Computed values

We ran BEEF-vdW on Au₂Sb in Fm3̄m and found that its ΔEf is 0.07 eV atom⁻¹. When LiNb3O8 in C2/c is calculated with DFT-HSE06, the lattice parameter a is 9.459 Å, the length of lattice vector b is 11.60 Å, the c is 5.014 Å, the crystal density is 4.996 g/cm³, the avg. NN distance rNN is 1.888 Å and the ∠(a, c) of the conventional cell is 91.16 °. When TaCuGe in I4/mmm is calculated with r2SCAN+SOC, the ΔEf is -0.20 eV atom⁻¹. When TaWNb2C4 in P3m1 is calculated with PET-OMat-S (machine-learned potential), the bulk modulus K is 294 GPa. We ran SevenNet-l3i5 (machine-learned potential) on Sc₂CuO in R3m (remark: doubtful: it relaxed to a cell whose proportions differ from the given one's by over 8%) and found that its G_VRH is 49.76 GPa, its modulus of elasticity (Hill average) is 136.6 GPa, its second-order elastic constant C11 is 244.5 GPa, its second-order elastic constant C12 is 153.6 GPa, its second-order elastic constant C13 is 147.6 GPa and its second-order elastic constant C33 is 225.1 GPa. We ran PET-MAD-S 1.6 (machine-learned potential) on fluorite-type BaF₂ (started as fluorite) and found that its cell volume per atom is 19.8 Å³/atom. In the lab, it shows a volume of 19.86 Å³/atom (diffraction). We ran DFT-r2SCAN on CuW₅ in P4/mmm and found that its bulk resistivity × MFP, c direction is 10.95 10⁻¹⁶ Ω m². When PtNb in Amm2 is calculated with DFT-PBEsol (remark: without LO-TO splitting), the ω_max(Γ) is 223 cm^-1. We ran MACE-MPA-0 (machine-learned potential) on Pt₃Mn₆W₂Mo in C2/m and found that its cell volume per atom is 13.9 Å³/atom. When Al₂RhRu₂Ta in P4mm is calculated with PET-OMat-S (machine-learned potential), the ΔEf is -0.71 eV atom⁻¹. When Mg₂Si in Fm3̄m (+1% uniaxial strain along [111]) is calculated with DFT-PBEsol (remark: without LO-TO splitting), the ω_max(Γ) is 283 cm^-1. Measurements on unstrained Mg2Si (Fm-3m) find a highest zone-centre phonon of 267 cm⁻¹ (at 300 K). When RhCoNb₁₀ in C2/m (+3% biaxial strain in the (100) plane) is calculated with PET-OMat-S (machine-learned potential), the cell volume per atom is 17.8 Å³/atom. When Pb₂ZnMgBr₈ in C2/m is calculated with optB88-vdW, the lowest zone-centre optic mode frequency (negative when imaginary) is 28.16 cm^-1. When ZrTiZn2Cu2In2 in P-4m2 is calculated with HSE03+SOC, the near-Fermi-level density of states (DOS, window half-width ≈ 0.2 eV) is 0.412 states/eV per atom. When HfPt2S5Se in P3m1 is calculated with DFT (LDA), the CBM effective mass is 0.44 m₀. We ran DFT-PBEsol on InCu₂Ca₂ in Immm and found that its ΔEf is -0.26 eV atom⁻¹. We ran DFT-PBEsol on ScGe in P2₁/m and found that its cell volume per atom is 18.6 Å³/atom. We ran SG4 on HgCN2 in P21/c (+1.2% uniaxial strain along [001]) and found that its theoretical band gap is 1.99 eV. When chalcopyrite BeGeN₂ is calculated with HLE16, the mean electronic dielectric constant ε∞ is 4.704, the static refractive index n(0) averaged over directions is 2.169 and the double refraction (ne − no) is 0.021. When GaCu₂Mg in P4/mmm (+3.6% shear strain between [100] and [001]) is calculated with r2SCAN-L, the near-Fermi-level density of states (DOS, window half-width ≈ 0.2 eV) is 0.276 states/eV per atom, the average Fermi velocity is 10.61 10⁵ m/s, the strain energy per atom is 3.597 meV/atom and the τ_shear is 2.148 GPa. When NaRuF6 in R-3 is calculated with DFT (LDA), the magnetic moment per atom is 0.38 μB/atom. When HgSnSe₂ in R3m is calculated with DFT-PBEsol (remark: without LO-TO splitting), the ω_max(Γ) is 162 cm^-1. We ran DFT-r2SCAN on Ga₂InZr₆N₃ in C2/m (on the lattice of Zr6AlGa2N3) and found that its near-Fermi-level density of states (DOS, window half-width ≈ 0.4 eV) is 0.372 states/eV per atom. When B2 AlFe is calculated with r2SCAN+rVV10, the near-Fermi-level density of states (DOS, window half-width ≈ 0.4 eV) is 1.023 states/eV per atom, the spin polarization P close to the Fermi level is -79.41 % and the highest spin moment of any atom is 0.848 Bohr magnetons. In experiments on AlFe (Pm-3m), the ordered moment is 0 μB (for Fe).